* AcP [Fm-3m, no. 225]: r2SCAN density 6.81 g/cm³, energy above competing phases -247 meV/atom, cohesive energy 5.21 eV/atom
* YZn8Co15S32 [R-3m]: r2SCAN energy of formation -0.7 eV per atom
* KLaMgO6Te [Pc, no. 7]: HSE06 computed band gap 4.5 eV
* Ca4Sb2Te3Zn2 [P-3m1, no. 164]: r2SCAN+rVV10 energy of formation -1.3 eV per atom
* Se26Zn27 [Imm2, no. 44], NM calculation: r2SCAN computed band gap 1.9 eV
* GaS [R3m]: the study of doping limits (r2SCAN+rVV10, against HSE06's band edges) p-type doping limit above the valence-band top -0.47 eV, n-type doping limit below the conduction-band bottom -0.13 eV, higher doping limit -0.13 eV
* BeO4Zn3 [Pmn21, no. 31]: HSE06 computed least direct gap 3.50 eV
* Zn15Ni13Co2O30(OH)2 [Cm]: r2SCAN+U energy of formation -1.4 eV per atom
* Al16Mg13 [I-43m, no. 217]: r2SCAN volume 19 Å³ per atom
* Zn5In4As4Te5 [Imm2]: r2SCAN with spin-orbit coupling share of Rashba's pattern in the conduction edge's spins in r2SCAN 0.00 %, valley splitting of the valence edge in r2SCAN 0.000 meV
* AsBiNiO5 [P-1, no. 2]: HSE06 computed least direct gap 4.47 eV, density 6.65 g/cm³, energy above competing phases -16 meV/atom
* CaGe3Ru [Pm-3n, no. 223]: r2SCAN energy of formation -0.4 eV per atom
* O3Sb2 [P21/m, no. 11]: r2SCAN energy of formation -1.4 eV per atom [observed: Sb4O6 (senarmontite, cubic, Fd-3m): formation enthalpy -336.8 kcal/mol (298 K)]
* Fe2GaO12V3 [P-1, no. 2]: r2SCAN+U bulk modulus 98 GPa
* Ca4Lu2O7 [P-1], (12-1) surface: the study of adsorption in HSE06+D4 (starting from r2SCAN's structures) adsorption energy of F by HSE06+D4 0.65 eV
* Ge3S2Se [C2/m, no. 12]: r2SCAN+rVV10 elongation of the equilibrium shape 1.01, flatness of the equilibrium shape 2.34, share of the equilibrium shape on its main form of face 49 %, mean surface energy of the equilibrium shape 0.24 J/m², formation energy of a 5 nm particle -0.208 eV per atom, sphericity of the equilibrium shape 0.81
* Ag6Mo2O9 [R-3m, no. 166]: r2SCAN density 6.35 g/cm³, energy above competing phases 51 meV/atom, cohesive energy 4.24 eV/atom
* BFe4Ga4 [P4/mcc, no. 124]: r2SCAN energy of formation 0.0 eV per atom
* Fe4Co3Si [R-3m], dilute Cu solute: r2SCAN heat of solution of Cu 0.58 eV, heat of solution of Cu at saturation 0.58 eV, change of volume by one atom of Cu 1.7 Å³, excess of the heat at saturation over that from the element 0.00 eV
* Br2Ge3I4 [C2/m, no. 12]: r2SCAN+rVV10 net moment 0.0 μB per atom
* Ge4MgNa7ScSe12 [P2, no. 3]: HSE06 computed band gap with spin-orbit coupling 2.85 eV
* Cu3Mg5CoO9 [P-1]: HSE06 volume 10 Å³ per atom
* Hf2N [Pnnm, no. 58], (121) surface plane: r2SCAN surface energy 2.4 J/m²
* Al4CuGe2Na2Pt [I4/mmm, no. 139], pH: 7: a Pourbaix diagram (r2SCAN, with tabulated energies of ions and oxides) driving force to decompose in water at pH 7 and 1.23 V 5.00 eV per atom, share of its atoms other than O and H that dissolve or leave as gas at pH 7 and 1.23 V 20 %, volume of the solids with oxygen that it turns into at pH 7 and 1.23 V, over its own 1.4
* As9SbSe3Si2Te3 [R3, no. 146], H(i) defect: the study of a defect (r2SCAN+rVV10, against HSE06's band edges) defect's formation energy in mid-gap, under the growth that favours it 1.07 eV
* Ca3Se6Si2 [C2/m, no. 12]: r2SCAN bulk modulus 32 GPa
* AsB3P2 [Cc, no. 9], (021) surface plane: r2SCAN+rVV10 surface energy 2.1 J/m²
* rutile HfO2 [P42/mnm, no. 136], (100) surface plane: r2SCAN (remark: on (100), nearest to Hf and O) barrier to splitting gaseous H2 in r2SCAN 0.62 eV, barrier to splitting adsorbed H2 in r2SCAN 0.83 eV, transition-state energy for splitting H2 in r2SCAN 0.62 eV, energy of H2's fragments side by side in r2SCAN 0.31 eV
* BRh [P63/mmc, no. 194], (10-12) surface plane: r2SCAN+rVV10 surface energy 2.3 J/m²
* Ag2Hg2Pd5Y [Cmmm, no. 65]: r2SCAN energy of formation -0.4 eV per atom
* Mg3WO6 [Ia-3]: HSE06 computed band gap 5.0 eV
* GaGdHf3N3Y [C2/m, no. 12], (10-1) surface plane: r2SCAN work function 3.8 eV